First-principles data

Task: estimate the DFT-r2SCAN result for intermetallic ZrCo₂Ni (Cmcm, orthorhombic).
Answer: heat of formation -0.20 eV/atom

Task: estimate the DFT-r2SCAN result for intermetallic Cu₅Au₄Zn (C2/m, monoclinic).
Answer: absorption cross section per unit volume of a small sphere in water from 400 to 700 nm 29 μm²/μm³ and absorption cross section per unit volume of a small sphere in water from 700 to 1350 nm 1.2 μm²/μm³

Q: What does DFT-r2SCAN give for chromium palladium germanide (Cr₂Pd₈Ge) (Immm, orthorhombic)?
A: The shortest Pd–Ge distance is 2.38 Å, the shortest Cr–Pd distance is 2.68 Å and the minimum Pd–Pd interatomic distance is 2.70 Å.

Q: What does DFT-r2SCAN give for Gd₄Si₂O₇S₃ (I4₁/amd, tetragonal)?
A: The density of states effective mass for electrons is 9.2 m_0, the effective DOS N_c (T = 300 K) is 7e+20 cm^-3, the energy separation to the next conduction band of the same spin is 0.00 eV, the ΔE from CBM to opposite-spin CBM is 0.34 eV, the m_h is 7.6 m_0 and the hole DOS mass m_dh is 4.6 m_0.

Task: estimate the r2SCAN shifted to the HSE06 gap result for YAgZnF6 (P-31c).
Answer: absorption threshold for vertical transitions at α = 1 μm⁻¹ 5.42 eV, calculated energy difference ΔE (absorption onset minus band gap) 0.81 eV, absorption threshold for vertical transitions at α = 10 μm⁻¹ 7.81 eV, direct contribution to the absorption coefficient at 589 nm 0.00 per μm and η_max of an ideal 0.5 μm thick solar cell (direct transitions only) 0.0 %

Task: estimate the DFT-r2SCAN result for Mg4NiGa (I4/mcm).
Answer: magnitude of the Ga quadrupole coupling constant 10.0 MHz and Ga NQR frequency ν_NQR (highest line) 5.01 MHz

Task: estimate the DFT-HSE06 result for SrHfO3 (R-3c).
Answer: calculated E_g (direct) 5.79 eV, calculated band gap with SOC 5.70 eV and calculated direct band gap with SOC 5.70 eV
Experiment gives SrHfO3 (Pnma) a band gap of 6.1 eV (film, spectroscopic ellipsometry). Experiment gives SrHfO3 (cubic perovskite, Pm-3m) a band gap of 6.1 eV.

Task: estimate the DFT-r2SCAN result for intermetallic CaPd₆Ag₅ (Immm, orthorhombic).
Answer: L* 77, redness (a*) 0.00, yellowness (b*) 2 and chroma in the CIE L*a*b* colour space 2

Task: estimate the r2SCAN+rVV10 shifted to the HSE06 gap result for C₁₆H₂₀CuN₄O₆ (P-1, triclinic).
Answer: absorption threshold for vertical transitions at α = 1 μm⁻¹ 4.51 eV, calculated energy difference ΔE (absorption onset minus band gap) 1.00 eV, absorption threshold for vertical transitions at α = 10 μm⁻¹ 4.66 eV, direct contribution to the absorption coefficient at 589 nm 0.00 per μm and η_max of an ideal 0.5 μm thick solar cell (direct transitions only) 0.0 %

Task: estimate the DFT-r2SCAN result for Pd5Te (Cmmm).
Answer: L* 83, redness (a*) 0.00, yellowness (b*) 4 and chroma in the CIE L*a*b* colour space 4

Q: What does DFT-r2SCAN give for LaScGa4 (P6/mmm)?
A: The real part of the relative permittivity at 633 nm is 0.36 and the optical dielectric constant (imaginary part, 633 nm) is 20.

Task: estimate the DFT-r2SCAN result for Sc₂Rh₅SiB₂ (P4/mbm, tetragonal).
Answer: B 2p PDOS per atom integrated over occupied states 2.5 and DOS-weighted average of E − E_F over occupied B 2p states -4.69 eV

Q: What does DFT-r2SCAN give for intermetallic Sc₆Ni₂In (Immm, orthorhombic)?
A: The heat of formation is -0.39 eV/atom.

Task: estimate the r2SCAN+rVV10 result for ordered Mg₀.₅Hg₀.₅Se (Pmn2₁, orthorhombic).
Answer: electric field gradient V_zz at Mg 0.28 ×10²¹ V/m², asymmetry parameter of the electric field gradient at Mg 0.02, magnitude of the Mg quadrupole coupling constant 1.36 MHz and Mg NQR frequency ν_NQR (highest line) 0.407 MHz

Q: What does DFT-r2SCAN give for sodium copper protactinium selenide (NaCuPaSe₄) (P2₁/m, monoclinic)?
A: The average Bader volume of Na is 10.8 Å³, the average Bader volume of Cu is 13.8 Å³, the average Bader volume of Pa is 19.6 Å³ and the average Bader volume of Se is 31.1 Å³.

Task: estimate the r2SCAN+U+rVV10 result for potassium copper bromide (K₃Cu₂Br₇) (I4/mmm, tetragonal).
Answer: average Bader volume of K 21.9 Å³, average Bader volume of Cu 11.4 Å³ and average Bader volume of Br 34.9 Å³